formula & space group & system & expt. & functional & remark & result \\
\hline
tetragonal SrAuAs(1 1 0) & I41md & 12.4-Å-thick slab & - & hybrid DFT (HSE06) & - & calculated smallest valence-to-conduction band gap at the same k-point 0.622 eV \\
orthorhombic Cs2CoSiO4 & Cmc21 & - & a = 5.825, b = 12.433, c = 8.157 Å (diffraction, on the paper's own axes) & DFT (r2SCAN) & - & length of lattice vector a 5.816 Å; unit cell dimension b 12.48 Å; lattice parameter c 8.141 Å \\
triclinic Y16Sc3Al5O36 & P1 & - & - & DFT (r2SCAN) & - & shear modulus (VRH average) 61.40 GPa; Hill Young's modulus EH 159.2 GPa; highest Γ-point phonon frequency of the simulation cell 897.4 cm^-1; excess enthalpy over a mechanical mixture of P21/c Y4Al2O9 and P21/c Y4Sc2O9 15.89 meV atom⁻¹; isotropic Poisson ratio (VRH) 0.297; polycrystalline P-wave velocity 6.885 km s⁻¹ \\
rhombohedral Sc4IrCu2In(11-20) & R-3m & 4.6-Å-thick slab & - & DFT-PBEsol & - & E_vac − EF 3.43 eV \\
monoclinic La4Pd4ZnSn3 & Pm & - & - & DFT-PBEsol & - & bulk modulus K 85 GPa \\
tetragonal PrMnSi(1 0 0) & P4/nmm & 3.9-Å-thick slab & - & v2-sregTM & - & E_vac − EF 2.99 eV \\
tetragonal YZrAs(1 0 0) & I4/mmm & 8.1-Å-thick slab & - & hybrid DFT (HSE06) & - & calculated bandgap energy 0.00 eV \\
monoclinic Ba3Zn2Sn2 & C2/m & Cs substitutional on Ba (8-fold site), site fraction 1/12 & - & HSEsol & - & N(E) within ~0.4 eV of EF 0.428 states/eV per atom \\
trigonal SrInAlGe2(11-20) & P3m1 & 8.7-Å-thick slab & - & hybrid DFT (HSE06) & doubtful: it includes the strain energy of another functional's geometry & surface energy σ 0.66 J/m^2 \\
ZrWSi & - & film with its surfaces parallel to the (001) planes, roughly 8 angstroms thick, using the ordered phase's crystallographic axes & - & DFT (LDA) & - & calculated bandgap energy 0.00 eV \\
orthorhombic MgInBr3(0 1 0) & Pnma & 3.9-Å-thick slab & - & AM05 & - & calculated smallest valence-to-conduction band gap at the same k-point 3.708 eV \\
Ti5VC3N3 & Pm & - & - & DFT (LDA) & - & N(E) within ~0.4 eV of EF 0.389 states/eV per atom \\